Crystal, Symmetry, Case, Theory, Remark, Result, measured
B2 MgAu, Pm-3m, "Au-site Zn, sublattice concentration 1/16", PBE, doubtful, substitution energy 0.93 eV, -
antimony(III) selenide (Sb2Se3), Pnma, -, PBE+D3(BJ), -, lattice constant a 11.68 Å; lattice constant b 3.988 Å; lattice constant c 11.34 Å, "a = 11.77, b = 3.962, c = 11.62 Å (diffraction, on the paper's own axes)"
Ti6C5N, C2/m, -, r²SCAN, -, density of states within about 0.4 eV of the Fermi level 0.172 states/eV per atom, -
phi-AgIn2, I4/mcm, "(101) surface plane, thickness t = 4.3 Å", revPBE, doubtful: it includes the strain energy of another functional's geometry, surface energy 0.37 J/m², -
gallium(III) phosphide (GaP), -, "(110) surface plane, thickness t = 5.8 Å", HSE06@PBE, -, computed band gap 1.13 eV, "bulk GaP (cubic, F-43m): band gap = 2.26 eV (300 K)"
CdHg2Te3, P3m1, "Te-site Br (next to 4 Hg), sublattice concentration 1/12", r2SCAN+D3(BJ), doubtful: it includes the strain energy of another functional's geometry, substitution energy -0.04 eV, -
ZrTi2N3, Immm, "(001) surface plane, thickness t = 4.6 Å", PBEsol, -, density of states within about 0.2 eV of the Fermi level 0.541 states/eV per atom, -
zirconium disilicide (ZrSi2), C2/c, -, PBE, -, density of states within about 0.4 eV of the Fermi level 0.254 states/eV per atom, -
Ga4PNAs2, Pm, -, PBE, -, formation energy -0.18 eV per atom, -
Al8C3Si2Ge, Cm, -, PBEsol, doubtful: it includes the strain energy of another functional's geometry, energy of mixing from Al8C3Si3 and Al8C3Ge3 in the Cm structure -4.141 meV/atom, -
AlSb, F-43m, "(110) surface, 8.7 Å film", r²SCAN, -, surface energy 0.65 J/m², -
Cd3S2Te, P-3m1, "(11-20) surface plane, thickness t = 6.0 Å", PBE, -, surface energy 0.51 J/m², -
FeVO3, R3c, -, HSE03, -, magnetic moment 1.40 μB per atom, "FeVO3 (phase not stated): saturation moment per atom = 0.03 μB (4.2 K, at 11 kG, weak net moment, vibrating coil magnetometer)"
TaCo2Al, P4/mmm, "(110) surface plane, thickness t = 5.9 Å", PBE, -, work function 4.13 eV, -
Si2CGe, R3m, "neutral Li interstitial defect, 32-atom simulation cell", PBEsol, -, density of states within about 0.4 eV of the Fermi level 0.236 states/eV per atom, -
GeSiN2O, P21, "(100) surface, 9.6 Å film", HSE06@PBE, -, computed smallest direct gap 4.545 eV, -
wurtzite cadmium(II) oxide, -, "neutral Cd monovacancy, O-rich environment, 36 atoms per supercell", PBEsol, -, formation energy 2.89 eV, -
vacancy-ordered double perovskite cesium hexaiodostannate(IV), -, "(111) surface plane, thickness t = 13.9 Å", PBE0@PBE, -, computed smallest direct gap 1.933 eV, -
ordered Ta0.5Nb0.5P, Cm, -, PBE, -, lattice constant a 11.90 Å; lattice constant b 3.338 Å; lattice constant c 6.693 Å; density 8.739 g/cm³; mean distance to the nearest neighbour 2.538 Å; β of the conventional cell 106.3 °, -
MgZn2CdO4, Pm, -, PBEsol, -, hole mass (harmonic mean over directions) 0.440 m_e; shear modulus (Hill average) 31.64 GPa; Young's modulus (Hill average) 87.55 GPa; highest zone-centre vibration of the computed cell 563.0 cm⁻¹; energy of mixing from MgZn3O4 and MgCd3O4 in the Amm2 structure 24.74 meV/atom; Poisson's ratio (Hill average) 0.383, -
HfZrS2Se2, Pm, "neutral S-on-Se antisite (next to 2 Hf and 1 Zr), 24-atom simulation cell", PBE, -, computed widest gap near the Fermi level 0.701 eV; computed gap between filled and empty levels 0.701 eV, -
ordered CdSe0.5S0.5, Pmn21, "(100) surface plane, thickness t = 6.4 Å", revTPSS, doubtful: it includes the strain energy of another functional's geometry, surface energy 0.34 J/m², -
TiVC2, R-3m, "neutral vanadium monovacancy, pure-element reservoirs, 28-atom supercell", PET-MAD-S 1.6 (machine-learned potential), -, formation energy 6.23 eV, -
LaFe4P12, Im-3, "neutral P vacancy, 34-atom cell, from the pure elements", LDA, doubtful: it includes the strain energy of another functional's geometry, formation energy 3.45 eV, -